| crystal | space group | method | remark | result | measured |
|---|---|---|---|---|---|
| Hg3SeTe2 | P3m1, #156 | PBE | doubtful | shear modulus (Hill average) 12.02 GPa; Young's modulus (Hill average) 32.47 GPa; elastic constant C11 55.35 GPa; elastic constant C12 29.46 GPa; elastic constant C13 23.31 GPa; elastic constant C33 62.85 GPa | - |
| ZrSnSe4 | P-3m1 | vdW-DF-C09 | - | shear modulus (Hill average) 25.11 GPa; Young's modulus (Hill average) 62.93 GPa; elastic constant C11 115.3 GPa; elastic constant C12 28.69 GPa; elastic constant C13 17.62 GPa; elastic constant C33 53.57 GPa | - |
| ScGaN2 | P3m1, #156 | PBE | - | shear modulus (Hill average) 58.50 GPa; Young's modulus (Hill average) 154.8 GPa; elastic constant C11 242.9 GPa; elastic constant C12 106.5 GPa; elastic constant C13 105.6 GPa | - |
| hexagonal diamond tin | - | GFN1-xTB (tight binding) | - | shear modulus (Hill average) 20.98 GPa; Young's modulus (Hill average) 56.14 GPa; elastic constant C11 88.89 GPa; elastic constant C12 47.43 GPa; elastic constant C13 37.54 GPa; elastic constant C33 97.01 GPa | Sn (I41/amd): shear modulus = 19 GPa (single crystal), Young's modulus = 55 GPa (polycrystal, rolled) |
| MgCdZn2S4 | Cm | SevenNet-0 (machine-learned potential) | - | shear modulus (Hill average) 22.75 GPa; Young's modulus (Hill average) 60.55 GPa; Poisson's ratio (Hill average) 0.331; longitudinal speed of sound in a polycrystal 4.953 km/s; transverse speed of sound in a polycrystal 2.489 km/s; elastic Debye temperature 294.9 K | - |
| cadmium ferrite (CdFe2O4) | I41/amd, #141 | MACE-MPA-0 (machine-learned potential) | doubtful | shear modulus (Hill average) 54.88 GPa; Young's modulus (Hill average) 146.5 GPa; Poisson's ratio (Hill average) 0.335; longitudinal speed of sound in a polycrystal 6.336 km/s; transverse speed of sound in a polycrystal 3.156 km/s; elastic Debye temperature 455.4 K | - |
| CoTi | Pm-3m, #221 | EAM (force field) | not the ground state | shear modulus (Hill average) 29.99 GPa; Young's modulus (Hill average) 83.50 GPa; elastic constant C11 132.6 GPa; elastic constant C12 127.3 GPa; elastic constant C44 87.65 GPa | shear modulus = 54 GPa, Young's modulus = 143 GPa, C11 = 203 GPa (rectangular parallelepiped resonance), C12 = 129 GPa (rectangular parallelepiped resonance), C44 = 68 GPa (rectangular parallelepiped resonance) |
| InScO3 | R-3c, #167 | MACE-MPA-0+D3(BJ) (machine-learned potential) | - | shear modulus (Hill average) 47.84 GPa; Young's modulus (Hill average) 129.1 GPa; elastic constant C11 251.4 GPa; elastic constant C12 190.4 GPa; elastic constant C13 82.52 GPa; elastic constant C33 159.6 GPa | - |